[PBEsol] Cl1 P1 Rb4(100) [Pmn2_1], 8.0 Å film: mean distance to the nearest neighbour = 3.203 Å, distance between the film's outermost nuclei = 7.737 Å, shortest distance between two atoms = 3.129 Å
[LDA] GaTe [R3m], sheet, 2 layers (remark: doubtful): ionization energy = 5.04 eV; vs measured: GaTe (C2/m): ionisation energy = 4.95 eV
[rev-vdW-DF2] ordered W0.5Mo0.5S1.5Se0.5 [R3m], As(Se) center, under -1.5% of biaxial strain in the (0001) plane (on the ordered crystal's own axes), 1 in 4: calculated widest gap near the Fermi level = 0.822 eV, calculated gap between filled and empty levels = 0.000 eV
[LDA] FeSi-type AuBe(001), 11.6 Å film: work function = 5.05 eV
[LDA] TiAsCl [P3m1], V substituting for Ti, under -1% of biaxial strain in the (0001) plane, 1 in 9 (remark: doubtful): net spin moment of the cell = 0.000 μB, largest spin moment on one atom = 0.000 μB
[HSE06@PBE] beta-AlGaO3: calculated band gap = 4.76 eV; vs measured: AlGaO3 (alloy, R-3c): band gap = 6.45 eV (film, XPS energy-loss onset)
[LDA] aluminum nitride (AlN), (11-20) surface, 4.7 Å film: ionization energy = 5.67 eV; vs measured: AlN (P63mc): ionisation energy = 9.5 eV (air-exposed epitaxial film, unchanged after sputter and anneal, synchrotron ARUPS)
[PBEsol] hafnium oxysulfide (HfOS) [P2_13], (001) surface, 5.6 Å film: ionization energy = 5.74 eV
[PET-OMat-S (machine-learned potential)] CoAg [P63/mmc]: elastic constant C44 = 34.77 GPa, Poisson's ratio (Hill average) = 0.344, longitudinal speed of sound in a polycrystal = 4.409 km/s, transverse speed of sound in a polycrystal = 2.151 km/s, elastic Debye temperature = 294.9 K
[r2SCAN+D3(BJ)] Mo1 S4 Ti1 [P-6m2], P(S) center (next to 3 Ti), 1 in 16: lattice constant a = 3.258 Å, lattice constant c = 11.96 Å, mean distance from the doped site to its 3 nearest neighbours = 2.405 Å, change in volume per atom = -0.816 %
[r2SCAN] tungsten carbide (WC) [P6_3mc], (11-20) surface, 9.4 Å film: surface energy = 2.16 J/m2; vs measured: WC (P-6m2): mean surface energy = 2.8 J/m²
[PBEsol] ordered W0.5Mo0.5(010) [Cmmm], 6.7 Å film: density of states within about 0.2 eV of the Fermi level = 0.891 states/eV per atom